{"formula": "Ga4Mn", "sg": "Im-3m", "xc": "rev-vdW-DF2", "lattice parameter a [angstrom]": 5.578, "experiment": "a = 5.596 Å (cubic PtHg4 type, 300 K, powder X-ray diffraction)"}
{"formula": "CsCl-type TlCl", "xc": "B3LYP", "remark": "negative for an imaginary frequency, so the structure is unstable in this method; without LO-TO splitting", "maximum zone-center phonon frequency (no LO-TO splitting) [1/cm]": -30, "experiment": "zone-centre TO phonon 63.7 cm⁻¹ (single crystal, 298 K)"}
{"formula": "Cu2CeSi2", "sg": "I4/mmm", "xc": "PBE0", "magnetic moment [μB/atom]": 0.21}
{"formula": "CoBaF4", "sg": "Cmc2_1", "xc": "PBE+U", "remark": "of the electrons alone, at long wavelengths", "index of refraction": 1.59, "double refraction": 0.0532}
{"formula": "Hg3Tl2Se4", "sg": "C2/c", "xc": "r²SCAN+D3", "lattice parameter a [angstrom]": 12.062, "unit cell dimension b [angstrom]": 6.965, "c [angstrom]": 13.364, "unit cell parameter beta [°]": 116.10}
{"formula": "NaYTe4O10", "sg": "P42/nbc", "xc": "LAK", "E_form [eV per atom]": -1.75}
{"formula": "rubidium-intercalated graphite (RbC8)", "xc": "rVV10", "E_form [eV per atom]": -0.03, "experiment": "formation enthalpy -48.5 kJ/mol (from graphite and excess metal)"}
{"formula": "trippkeite (CuAs2O4)", "xc": "PBE, Reuss's bound, as under hydrostatic pressure", "incompressibility [GPa]": 9}
{"formula": "α-Sn2Pd", "xc": "vdW-DF3-opt2", "E_form [eV per atom]": -0.39, "experiment": "formation enthalpy -150 kJ/mol (at 300 K, by direct drop calorimetry)"}
{"formula": "Aurivillius-phase Nb2Bi2SrO9", "sg": "Cmc2_1", "xc": "DFT-HSE06", "volume [Å3/atom]": 14.0, "experiment": "volume 13.53 Å³/atom (diffraction)"}
{"formula": "Ba3V2O8", "sg": "R-3m", "xc": "DFT-r2SCAN", "lattice parameter a [angstrom]": 5.790, "c [angstrom]": 21.344, "experiment": "a = 5.762, c = 21.287 Å (diffraction)"}
{"formula": "Ga2Au", "sg": "Fm-3m", "xc": "SCAN", "lattice parameter a [angstrom]": 6.014, "experiment": "a = 6.07 Å (fluorite type (C1))"}
{"formula": "magnesite (MgCO3)", "sg": "R-3c", "case": "r2SCAN+rVV10 optimized structure", "xc": "DFT-r2SCAN", "remark": "of the electrons alone, at long wavelengths", "index of refraction": 1.63, "double refraction": 0.177, "experiment": "refractive index 1.65 (magnesite, orientation-averaged, visible, relative to air), size of the birefringence 0.2 (magnesite, at 589 nm)"}
{"formula": "rock salt YbP", "xc": "r²SCAN+rVV10", "volume [Å3/atom]": 21.7, "experiment": "volume 21.39 Å³/atom (diffraction)"}
{"formula": "CuSiO3·H2O dioptase", "xc": "DFT-PBE", "remark": "in its own antiferromagnetic order", "magnetic moment [μB/atom]": 0.00}
{"formula": "orthorhombic YFeO3", "sg": "Pnma", "case": "on the r2SCAN+U structure", "xc": "G0W0@r²SCAN+U", "calculated band gap Eg [eV]": 3.88, "experiment": "band gap 2.6 eV (n-type)"}
{"formula": "CsCl-type AgSc", "case": "structure from r2SCAN relaxation", "xc": "RPA", "E_form [eV per atom]": -0.24, "experiment": "formation enthalpy -52.5 kJ/mol"}
{"formula": "Co3Nb", "sg": "P6_3mc", "xc": "vdW-DF3-opt2", "magnetic moment [μB/atom]": 0.47, "experiment": "Co3Nb (C15, Fd-3m): saturation moment per atom 0.128 μB"}
{"formula": "Cs2HgCl4", "sg": "Pnma", "xc": "SCAN", "lattice parameter a [angstrom]": 9.876, "unit cell dimension b [angstrom]": 7.477, "c [angstrom]": 13.514, "experiment": "a = 9.814, b = 7.602, c = 13.42 Å (295 K, diffraction, on the paper's own axes)"}
{"formula": "pyrite-type MnS2", "xc": "RPBE", "lattice parameter a [angstrom]": 6.119, "experiment": "a = 6.101 Å (pyrite, 301 K, X-ray diffraction)"}
{"formula": "Mo5Ge3", "sg": "P6_3/mcm", "xc": "RPBE", "magnetic moment [μB/atom]": 0.00}
{"formula": "hexagonal FeGe", "sg": "P6/mmm", "xc": "DFT-PBE", "spin magnetic moment μS on the iron atom [Bohr magnetons]": 1.53, "experiment": "ordered moment 1.67 μB (hexagonal, for Fe, 4.2 K)"}
{"formula": "TiOBr", "sg": "Pmmn", "xc": "r²SCANh", "volume [Å3/atom]": 19.4, "experiment": "volume 18.77 Å³/atom (diffraction)"}
{"formula": "SnGa4Se7", "sg": "Pc", "xc": "HSE06+D3", "remark": "D3 may have made this false", "E_form [eV per atom]": -0.66}